Calculated properties

Calculations on ScAlO3 in R32 with DFT-PBE yield a VRH shear modulus G of 100.3 GPa, a Young's modulus E in the Hill approximation of 257.4 GPa, a C11 of 357.9 GPa, a C12 of 151.1 GPa and a C13 of 116.5 GPa. Experimentally, ScAlO3 (perovskite, Pnma) has a shear modulus of 140 GPa (isotropic aggregate).
Calculations on LuTaP2Cl2 in R-3m with PET-OMat-S (machine-learned potential) yield a VRH shear modulus G of 16.93 GPa, a Young's modulus E in the Hill approximation of 46.11 GPa, a C11 of 96.61 GPa, a C12 of 66.15 GPa, a C13 of 45.46 GPa and a C33 of 50.15 GPa.
With PET-OMAD-S+D3(BJ) (machine-learned potential), we obtain for MgZnSnSe4 in Ama2 a VRH shear modulus G of 18.02 GPa, a Young's modulus E in the Hill approximation of 46.10 GPa, a highest phonon frequency at q = 0 for the cell used in the calculation of 320.0 cm⁻¹, a configurational energy (I-4 ordering taken as zero) of 3.475 meV atom⁻¹, a ν_VRH of 0.279 and a longitudinal sound velocity v_l (polycrystalline) of 3.429 km/s.
With PET-OMAD-S (machine-learned potential), we obtain for Hf2Ti3VN6 in Cm a VRH shear modulus G of 149.8 GPa, a Young's modulus E in the Hill approximation of 375.6 GPa, a ν_VRH of 0.253, a longitudinal sound velocity v_l (polycrystalline) of 7.168 km/s, a polycrystalline transverse sound velocity of 4.119 km/s and a θ_D^el of 633.0 K.
Calculations on fcc Ag with GFN1-xTB (tight binding) yield a VRH shear modulus G of 23.69 GPa, a Young's modulus E in the Hill approximation of 66.44 GPa, a C11 of 133.2 GPa, a C12 of 103.4 GPa, a C44 of 32.29 GPa and a ν_VRH of 0.402. Experimentally, Ag (Fm-3m) has a shear modulus of 29 GPa (polycrystal, cast block, average over directions, torsion), a Young's modulus of 81 GPa, a C11 of 123 GPa, a C12 of 90.7 GPa (fcc, single crystal, 298 K), a C44 of 46.1 GPa (single crystal) and a Poisson's ratio of 0.37 (fcc, 298 K).
With PET-OMAD-S (machine-learned potential), we obtain for TaW2Ge3Si3 in Cm a VRH shear modulus G of 139.2 GPa and a Young's modulus E in the Hill approximation of 334.2 GPa.
Calculations on AgF2H in R-3m with DFT-PBE yield a VRH shear modulus G of 4.99 GPa, a Young's modulus E in the Hill approximation of 14.32 GPa, a C11 of 41.05 GPa, a C12 of 30.70 GPa and a C13 of 35.01 GPa.
With PET-OMat-S (machine-learned potential), we obtain for Pt2Ni2GeSi3 in Pm a VRH shear modulus G of 62.11 GPa and a Young's modulus E in the Hill approximation of 164.7 GPa.
With PET-MAD-S 1.6 (machine-learned potential), we obtain for Hf3TiAl2C2 in P-3m1 (P-3m1 configuration, 17% heteroatomic pairs) a VRH shear modulus G of 113.2 GPa, a Young's modulus E in the Hill approximation of 264.3 GPa, a highest phonon frequency at q = 0 for the cell used in the calculation of 623.7 cm⁻¹, a configurational energy (P3m1 ordering taken as zero) of -0.457 meV atom⁻¹, a ν_VRH of 0.168 and a longitudinal sound velocity v_l (polycrystalline) of 5.705 km/s.
Calculations on ordered Sn0.5Si0.5C in P63mc with PET-OMat-S (machine-learned potential) yield a VRH shear modulus G of 113.7 GPa, a Young's modulus E in the Hill approximation of 274.6 GPa, a C11 of 318.9 GPa, a C12 of 86.11 GPa, a C13 of 52.59 GPa and a C33 of 391.4 GPa.
Calculations on chalcopyrite AgGaSe2 with DFT-PBEsol yield a VRH shear modulus G of 18.49 GPa, a Young's modulus E in the Hill approximation of 50.33 GPa, a C11 of 79.20 GPa, a C12 of 53.87 GPa and a C13 of 52.19 GPa. Experimentally, it has a C11 of 80.1 GPa (inelastic neutron scattering), a C12 of 51.6 GPa (inelastic neutron scattering) and a C13 of 52.6 GPa (inelastic neutron scattering).
With MACE-MPA-0 (machine-learned potential), we obtain for ordered Al0.2Ga0.8As in R3m a VRH shear modulus G of 33.73 GPa, a Young's modulus E in the Hill approximation of 86.93 GPa, a ν_VRH of 0.289, a Vickers hardness (empirical model) of 5.093 GPa, a longitudinal sound velocity v_l (polycrystalline) of 4.867 km/s and a polycrystalline transverse sound velocity of 2.653 km/s.
Calculations on Al3Sb2P in I-4m2 with PET-OMat-S (machine-learned potential) yield a VRH shear modulus G of 32.45 GPa, a Young's modulus E in the Hill approximation of 81.75 GPa, a C11 of 107.7 GPa, a C12 of 22.39 GPa, a C13 of 41.14 GPa and a C33 of 85.27 GPa.
With PET-OMat-S (machine-learned potential), we obtain for NbTi2VO8 in Cmm2 a VRH shear modulus G of 57.88 GPa and a Young's modulus E in the Hill approximation of 156.6 GPa.
With PBEsol+D3, we obtain for Ga3BAs4 in P-43m a VRH shear modulus G of 51.62 GPa, a Young's modulus E in the Hill approximation of 128.1 GPa, a C11 of 131.8 GPa, a C12 of 57.44 GPa and a C44 of 64.31 GPa.
Calculations on CsRbHfCl6 in F-43m with DFT-PBE yield a VRH shear modulus G of 4.62 GPa, a Young's modulus E in the Hill approximation of 11.86 GPa, a C11 of 14.20 GPa, a C12 of 6.59 GPa and a C44 of 5.26 GPa.
Calculations on CoCu in P-6m2 with MACE-MPA-0 (machine-learned potential) yield a VRH shear modulus G of 59.21 GPa, a Young's modulus E in the Hill approximation of 158.4 GPa, a C11 of 278.4 GPa, a C12 of 175.1 GPa, a C13 of 74.30 GPa and a C33 of 273.0 GPa.
Calculations on CdHgZnSe3 in P3m1 with MACE-MPA-0 (machine-learned potential) yield a VRH shear modulus G of 14.65 GPa, a Young's modulus E in the Hill approximation of 39.51 GPa, a C11 of 66.62 GPa, a C12 of 32.27 GPa, a C13 of 28.66 GPa and a C33 of 78.52 GPa.
Calculations on GaTaC2 in P63mc with PET-OMat-S (machine-learned potential) yield a VRH shear modulus G of 55.82 GPa, a Young's modulus E in the Hill approximation of 149.2 GPa, a C11 of 260.7 GPa, a C12 of 136.4 GPa, a C13 of 88.03 GPa and a C33 of 231.8 GPa.
Calculations on Sn3N4 in I-43d with DFT (LDA) yield a VRH shear modulus G of 33.11 GPa, a Young's modulus E in the Hill approximation of 86.77 GPa, a C11 of 92.23 GPa, a C12 of 68.18 GPa and a C44 of 63.36 GPa. Measurements on Sn3N4 (γ, spinel, Fd-3m) find a shear modulus of 64 GPa (nanoindentation).
With PET-OMat-S (machine-learned potential), we obtain for TaRuCN in P3m1 a VRH shear modulus G of 48.00 GPa, a Young's modulus E in the Hill approximation of 135.1 GPa, a C11 of 311.5 GPa, a C12 of 180.9 GPa, a C13 of 185.4 GPa and a C33 of 521.6 GPa.
With PET-OMat-S (machine-learned potential), we obtain for In6PAs2Sb3 in P3m1 a VRH shear modulus G of 19.91 GPa, a Young's modulus E in the Hill approximation of 51.60 GPa, a C11 of 71.00 GPa, a C12 of 29.37 GPa, a C13 of 24.47 GPa and a C33 of 80.33 GPa.
Calculations on Ru4Ge3C in R3 with PET-MAD-S 1.6+D3(BJ) (machine-learned potential) yield a VRH shear modulus G of 81.49 GPa, a Young's modulus E in the Hill approximation of 213.9 GPa, a C11 of 328.0 GPa, a C12 of 141.6 GPa, a C13 of 95.56 GPa and a C33 of 386.1 GPa.
Calculations on BaPd2Bi2 in P4/mmm with MACE-MPA-0 (machine-learned potential) (remark: doubtful: it relaxed to a cell whose proportions differ from the given one's by over 8%) yield a VRH shear modulus G of 16.36 GPa, a Young's modulus E in the Hill approximation of 42.27 GPa, a C11 of 75.27 GPa, a C12 of 9.47 GPa, a C13 of 26.71 GPa and a C33 of 36.87 GPa.